Calculated properties

B19 MoRh (Pmma, orthorhombic), (001) surface, 9.6 Å thick by DFT-HSE06 → computed band gap 0.00 eV; vs expt.: bulk MoRh (phase not stated): band gap 0 eV (a metal, no gap)
chalcopyrite BeGeN$_2$, (110) surface, 8.9 Å thick by HSE12 → computed band gap 3.83 eV; vs expt.: bulk BeGeN2 (Pmc21): band gap 4.9 eV (powder, diffuse reflectance)
SrAl, (11-20) film, about 9 Å thick, with Ga for the outermost Al by DFT-r2SCAN → computed band gap 0.00 eV
hexagonal CaPd$_4$Ga$_6$ (P$\bar{6}$m2, hexagonal) by HISS → computed band gap 0.00 eV